DFT results

Formula  Space group  Case  Functional  Remark  Result  measured
monoclinic strontium iron tungstate(010)  -  -  r2SCAN  -  ionization potential (IP) 3.75 eV  -
K$_{2}$Zn$_{3}$O$_{4}$  No. 15  -  r2SCAN  -  ΔH$_{f}$ -1.59 eV atom⁻¹  -
BPO4NH3  P3  (11-20) surface  r2SCAN+D4  -  E$_{surf}$ 0.78 J m⁻²  -
TaNb38O40  P1  neutral O vacancy, O-rich  r2SCAN  -  defect formation enthalpy ΔH$_{f}$ 2.56 eV  -
CuAl3O6  P-1  -  HSE06  -  computed direct gap E$_{g}$^dir 2.84 eV  -
HfPt$_{5}$Ga  No. 123  -  r2SCAN  -  ΔH$_{f}$ -0.93 eV atom⁻¹  -
spinel magnesium orthogermanate  -  N dopant on an O site (NO)  the study of a defect (r2SCAN, against HSE06's band edges)  -  mid-gap defect formation energy in the most favourable chemical-potential limit 3.15 eV  -
HfSeS  P3m1  Cl on S's site  a hydrogen-like model (on r2SCAN+rVV10's band mass)  a hydrogen-like estimate  donor transition level of the dopant below the conduction-band minimum 0.02 eV; trap depth of the deepest defect level, relative to the nearest band edge 0.02 eV  -
Cu3As  P63cm  -  r2SCAN  -  calculated density 8.27 g/cm^3; energy relative to competing phases 70 meV atom⁻¹; energy of cohesion 3.57 eV atom⁻¹; density of states at the Fermi level 0.19 per eV per atom  Cu3As (cubic, I-43d): density = 8 g/cm³
Cu$_{2}$HfI$_{6}$  No. 14  -  r2SCAN+D4  -  volume per atom 36.0 Å3/atom  -
BaAl$_{2}$Te$_{4}$  No. 10  -  HSE06  -  computed E$_{gap}$ 2.38 eV  -
RuTeSe  No. 198  temperature: 300, carriers: electrons, doping: 19  AMSET in r2SCAN with spin-orbit coupling  -  n-type carrier mobility at room temperature computed with AMSET 458 cm²/(V s); AMSET thermopower at n = 10¹⁹ cm⁻³ and T = 300 K -177 μV/K; (S²σ)_max (n-type, T = 300 K, AMSET) 21.3 μW/(cm K²)  -
Tl$_{9}$GaTi$_{3}$O$_{12}$  No. 6  -  r2SCAN  -  ΔH$_{f}$ -1.80 eV atom⁻¹  -
Cu$_{3}$WO$_{6}$  No. 205  -  HSE06  -  volume per atom 11.8 Å3/atom  volume = 11.75 Å³/atom (diffraction)
Hf15Ti4C16As4  R-3m  -  r2SCAN+rVV10  -  computed E$_{gap}$ 0.00 eV  -
Sb$_{16}$Te$_{3}$  No. 166  -  r2SCAN+D4  -  volume per atom 31.3 Å3/atom  -
beryllium molybdate (BeMoO$_{4}$)  No. 82  (112)-oriented surface  r2SCAN+rVV10  -  E$_{surf}$ 0.46 J m⁻²  -
Na3CuGa4Si8O24  P2  -  r2SCAN  -  calculated density 4.06 g/cm^3; energy relative to competing phases 29 meV atom⁻¹; energy of cohesion 5.69 eV atom⁻¹  -
KSrMnTaO$_{6}$  No. 216  -  r2SCAN+rVV10  -  magnetic polarization J 0.00 T  -
CuAlSiTe$_{4}$  No. 82  -  HSE06  -  computed direct gap E$_{g}$^dir 1.29 eV  -
Ba$_{8}$NiTa$_{16}$O$_{24}$(PO$_{3}$)(PO$_{4}$)$_{15}$  No. 146  -  r2SCAN  -  ΔH$_{f}$ -2.91 eV atom⁻¹  -
CaMgZr$_{2}$N$_{4}$  No. 160  -  r2SCAN  -  computed E$_{gap}$ 1.15 eV  -
Ca$_{3}$Gd$_{9}$Al$_{13}$Si$_{7}$O$_{44}$N$_{4}$  No. 5  -  r2SCAN  -  shear modulus 110 GPa; Young's modulus E 274 GPa  -
Na$_{2}$Mg$_{2}$NiGa$_{4}$Al$_{18}$Ti$_{2}$O$_{41}$  No. 12  -  r2SCAN  -  volume per atom 10.0 Å3/atom  -
Mg$_{14}$CdZnO$_{16}$  No. 123  -  r2SCAN  -  magnetic moment 0.00 μ_B/atom  -
Sc$_{5}$Mg$_{2}$Hf$_{2}$Ga$_{4}$B$_{16}$  No. 166  -  PBEsol  -  volume per atom 11.2 Å3/atom  -
Co4GeP3  P21/m  -  r2SCAN  -  B$_{0}$ 195 GPa  -
Ba$_{2}$ThN$_{2}$  No. 166  -  r2SCAN+U  -  calculated density 6.76 g/cm^3; energy relative to competing phases 58 meV atom⁻¹; density of states at the Fermi level 0.52 per eV per atom  -
La$_{2}$SnTe$_{2}$  No. 129  -  r2SCAN  -  magnetic moment 0.00 μ_B/atom  -
SnGeClF$_{3}$  No. 198  -  r2SCAN  -  r2SCAN-calculated ε$_{inf}$ 3.68  -
Ni2MoO6  Pbcn  -  r2SCAN+U  -  B$_{0}$ 141 GPa  -
CuGa2AsSe2  I-4m2  -  r2SCAN  -  calculated density 5.45 g/cm^3; energy relative to competing phases 12 meV atom⁻¹; energy of cohesion 3.44 eV atom⁻¹  -